Heusler Co2MnGa (Fm-3m) by TPSS → net spin moment 1.03 μB/atom; vs lab value: saturation moment per atom 1 μB (cubic Heusler)
BaGa2H2 (P-3m1, no. 164) by mBEEF → average volume per atom 18.1 Å³/atom; vs lab value: volume 17.40 Å³/atom (diffraction)
Rh2NiZn4 (I4/mmm, no. 139) by r2SCAN → theoretical band gap 0.00 eV
W7Ge (Pm-3, no. 200) by rVV10 → N(E) within ~0.2 eV of E_F 0.508 states/eV per atom
SrAgZnGa (R3m) by PET-OMat-S (machine-learned potential) → heat of formation -0.27 eV per atom
Ga4Se5S (Cm) by LDA → average volume per atom 25.4 Å³/atom
Ta3As (Pm-3n, no. 223) by PBEsol → incompressibility 206 GPa
CaRhP (P-6m2, no. 187) by RPA@r2SCAN → heat of formation -0.92 eV per atom
InSbS3 (Cmc21, no. 36), fixed InSbSe3 cell by r2SCAN+D3(BJ) (remark: without LO-TO splitting) → maximum zone-center phonon frequency (no LO-TO splitting) 287 cm^-1
Sc2CSb (P63/mmc) by MACE-MPA-0 (machine-learned potential) → heat of formation -0.77 eV per atom
D022 VAl3 (I4/mmm, no. 139), -0.5% (110) biaxial strain by PBEsol → N(E) within ~0.2 eV of E_F 0.248 states/eV per atom, avg. Fermi velocity v_F 2.012 10⁵ m/s, strain energy per atom 0.754 meV/atom, mean in-plane normal stress in the tension-positive convention -1.706 GPa
Nb2Ru3Co (R-3m), on the lattice of Nb2Fe3Co by AM05 → N(E) within ~0.2 eV of E_F 0.988 states/eV per atom